Simulation summary

formula; space group; case; method; phonon-limited basal-plane resistivity at 300 K [micro-ohm cm]; e-ph resistivity at 300 K (I ∥ c) [micro-ohm cm]; e-ph coupling constant; conduction-electron mean free path at 300 K [nm]; measured
In; I4/mmm, #139; -; r²SCAN; 10.39; 11.35; 1.214; 7.161; resistivity = 8.33 μΩ cm (in the basal plane, 298 K), resistivity = 8 μΩ cm (tetragonal, single crystal, along c, 298 K), electron–phonon coupling constant = 0.805 (inversion of superconducting tunnelling spectra)
BaCu₂In; R3̄m, #166; lattice parameters set to BaPt₂In values; r²SCAN; 24.81; 148.6; 0.654; 4.668; -
RuAl5; P-62m; -; r²SCAN; 38.99; 31.66; 0.570; 5.051; -
Y2Ga2Se; R-3m; -; r²SCAN; 34.59; 27.30; 0.214; 12.84; -